At the DD-r2SCANH level, cubic GeN2 in Pa-3 (same cell size and shape as SiN2) shows a calculated band gap Eg of 5.99 eV. According to DFT-r2SCAN, monoclinic AlGaTe3 in Cc (+2% (100) biaxial strain) has a volume per atom of 33.6 Å^3/atom. According to DFT-r2SCAN, monoclinic Pb2SnZnS4 in Pm has a hole effective mass (harmonic mean over directions) of 0.653 m0. At the DFT-r2SCAN level, CaIn2O4 in P21/m shows a frequency of the lowest Γ-point optical mode (negative values denote imaginary frequencies) of 87.35 cm-1, an orientationally averaged electronic relative permittivity εr,∞ of 3.795 and a long-wavelength index of refraction (isotropic average) of 1.948. According to PET-MAD-S 1.6 (machine-learned potential), Ba2Pt2ZnCd in C2/m has a shear modulus (VRH average) of 17.86 GPa, a VRH Young's modulus of 48.17 GPa, a highest Γ-point phonon frequency of the simulation cell of 181.2 cm-1, an enthalpy of mixing ΔH_mix from the P63/mmc end members BaPtZn and BaPtCd of -1.644 meV atom⁻¹, a VRH Poisson's ratio of 0.349 and a longitudinal sound speed in the polycrystalline material of 2.997 km/s. At the PET-OMat-S (machine-learned potential) level, c-Zr3N4 in I-43d (+1% (001) biaxial strain) (remark: without LO-TO splitting) shows a top zone-centre optical mode of 632 cm-1. At the DFT-PBEsol level, tetragonal LaInAl3 in I4mm (remark: without LO-TO splitting) shows a top zone-centre optical mode of 333 cm-1. At the DFT-r2SCAN level, orthorhombic Mg4MoTeO10 in Amm2 shows a hole effective mass (harmonic mean over directions) of 2.000 m0 and a highest Γ-point phonon frequency of the simulation cell of 850.3 cm-1. According to DFT-r2SCAN, orthorhombic NaTlSeTe in I212121 (same cell size and shape as NaInSeTe) has a frequency of the lowest Γ-point optical mode (negative values denote imaginary frequencies) of 27.16 cm-1. At the BEEF-vdW level, VNb2N3 in Cm (on the lattice of TaNb2N3) shows a density of states within about 0.2 eV of the Fermi energy of 0.157 states/eV per atom. At the DFT-PBEsol level, V3Au2 in I4/mmm (on the lattice of Ta3Au2) shows a net spin moment of 0.12 μ_B/atom. According to vdW-DF2, tetragonal Ba2Mg in I4/mmm has a calculated band gap Eg of 0.00 eV. At the non-SCC DFTB (tight binding) level, Si5C3 in R3m (remark: doubtful: it relaxed to a cell whose proportions differ from the given one's by over 8%) shows a frequency of the lowest Γ-point optical mode (negative values denote imaginary frequencies) of 119.7 cm-1. According to DFT-PBEsol, monoclinic NiPtAs4 in P21/c has a calculated band gap Eg of 0.00 eV. According to DFT-PBEsol, monoclinic Y2Co2RhGe in C2/m has a heat of formation of -0.57 eV atom⁻¹. At the DFT-r2SCAN level, rhombohedral ordered Cd0.75Hg0.25Se in R3m (same cell size and shape as Cd3HgS4) shows a calculated band gap Eg of 0.65 eV. At the DFT-r2SCAN level, CuAlSn2O6 in R3 (at 16 GPa) shows a ΔV/V0 of -7.365 %. According to DFT-PBEsol, trigonal Ba2ZnH6 in P-3m1 has a volume per atom of 12.8 Å^3/atom. According to WC, MnGa4 in Im-3m (at 2 GPa) has a density of states within about 0.4 eV of the Fermi energy of 0.409 states/eV per atom and a maximum spin magnetic moment on a single atom of 1.026 Bohr magnetons. Experimentally, MnGa4 (cubic PtHg4 type, Im-3m) at ambient pressure has an ordered moment of 0.8 μB (for Mn, 1.5 K, neutron powder diffraction). According to AM05, monoclinic Ta2NbRu6Pt3 in C2/m (remark: doubtful: it includes the strain energy of another functional's geometry) has a heat of formation of -0.42 eV atom⁻¹. At the PET-OMat-S (machine-learned potential) level, orthorhombic In3PAsSb in C222 shows a volume per atom of 30.7 Å^3/atom. According to DFT-r2SCAN, Ag2SnF6 in P-31m has a theoretical density of 5.391 g/cm³, an average nearest-neighbour interatomic distance of 2.083 Å, a unit-cell edge length a of 5.574 Å, a c of 5.132 Å and a mean bond length between the Ag site and its 6 nearest neighbours of 2.447 Å. At the HSEsol level, rhombohedral Tl2Ga2AlAs5 in R3m shows a volume per atom of 25.0 Å^3/atom. At the DFT-r2SCAN level, triclinic InBiTa2O8 in P-1 shows a calculated band gap Eg of 3.61 eV.